Computed values

PW91 run on HfTaTiSi6 in P2 finished: calculated electronic band gap = 0.00 eV
PW91 run on BiVSe₄ in P6̄m2 finished: calculated electronic band gap = 0.00 eV
DFT-PBE run on Y₂CNIBr, nanosheet, on the lattice of La2CNIBr finished: calculated electronic band gap = 0.00 eV
DFT-PBE run on K₂ZrMoO₆ in P4/mmm, at 4 GPa finished: calculated electronic band gap = 0.00 eV
HSE06@PBE run on vacancy-ordered double perovskite Cs₂TeCl₆, -1.5% uniaxial strain along [110] finished: calculated electronic band gap = 3.39 eV [observed: unstrained Cs2TeCl6 (Fm-3m): optical gap 3.15 eV (powder, 300 K, UV-vis absorption)]
HSE06@PBE run on Os₂P₂NCl in Pc finished: calculated electronic band gap = 0.83 eV
DFT-PBEsol run on HfTa₂MoC₄ in Pmm2 finished: calculated electronic band gap = 0.00 eV
HSE06@PBE run on In₂SeS, nanosheet finished: calculated electronic band gap = 2.26 eV
HSE06@PBE run on Mg₅Cd₃S₈ in P222, -1% uniaxial strain along [100] finished: calculated electronic band gap = 3.43 eV
GW (G0W0@PBE) run on Ga₂TeSe in R3m, -1.5% biaxial strain in the (0001) plane finished: calculated electronic band gap = 1.15 eV [observed: GaTe0.5Se0.5 (alloy, monoclinic, C2/m): band gap 1.8 eV (nanostructure, photoluminescence)]
PBE+rVV10L run on NbC in P6̄m2 finished: calculated electronic band gap = 0.00 eV [observed: NbC (Fm-3m): band gap 0 eV (a metal, no gap)]
DFT-PBE run on orthorhombic YCrO₃, -1% biaxial strain in the (001) plane (remark: not the ground state) finished: calculated electronic band gap = 1.14 eV
DFT (LDA) run on Li₂AgGe in R3̄m finished: calculated electronic band gap = 0.00 eV
DFT-r2SCAN run on Zn₆Se₅Te in P3m1 finished: calculated electronic band gap = 1.00 eV
SCAN run on SrTiO₃ in P4mm finished: calculated electronic band gap = 2.30 eV [observed: SrTiO3 (perovskite): band gap 3.2 eV (n-type anode, band-gap light photon energy)]
PBE0@PBE run on LaLuO3 in P-3m1, at 6 GPa finished: calculated electronic band gap = 6.16 eV [observed: LaLuO3 (perovskite, Pnma) at ambient pressure: optical gap 5.6 eV]